First-principles data

Formula; Space group; System; Method; Remark; Result; lab value
KAg₂PTe₄; I4̄2m; -; DFT-PBEsol; without LO-TO splitting; top optical phonon 330 cm⁻¹; -
rhombohedral Sb2Te3; R-3m; +1.6% uniaxial strain along [1-100]; MACE-MPA-0+D3(BJ) (machine-learned potential); without LO-TO splitting; top optical phonon 172 cm⁻¹; unstrained Sb2Te3 (rhombohedral, R-3m): highest zone-centre phonon 165 cm⁻¹ (Raman spectroscopy)
Ti₂Ru; P3̄m1; -; DFT-PBEsol; without LO-TO splitting; top optical phonon 291 cm⁻¹; -
Al₂BP₂As; P3m1; -0.5% (0001) biaxial strain; DFT-r2SCAN; -; "lattice constant a 3.692 Å; lattice constant c 9.237 Å; density 3.071 g/cm³; mean distance to the nearest neighbour 2.183 Å; shortest distance from B to its first shell of neighbours 1.969 Å; longest distance from B to its first shell of neighbours 1.969 Å"; -
CsTlTaSI₅; Imm2; -; r2SCAN+rVV10+SOC; -; theoretical band gap 0.84 eV; -
CoPdB₂; Amm2; -; DFT-PBEsol; -; energy of formation -0.16 eV per atom; -
SrCaMgS₃; C2/c; -; PBEsol+D3(BJ); doubtful; mean electron mass 0.38 electron masses; -
SrAu₂Te₂; P3̄m1; -; optB88-vdW; doubtful: it includes the strain energy of another functional's geometry; energy of formation -0.57 eV per atom; -
ordered LaZnGe₀.₅Sn₀.₅; P6̄m2; -; DFT-HSE06; -; energy of formation -0.74 eV per atom; -
TaMo₂Cu₆Al₃; Cmmm; -; DFT-r2SCAN; -; mean distance from Mo to its 12 nearest neighbours 2.736 Å; -
InGa2AlAs4; I-42m; -; DFT-HSE06; -; volume 24.2 Å³ per atom; -
RhNiAl₂; Pmma; -; DFT-PBEsol; -; resistivity at 300 K 10.0 μΩ cm; -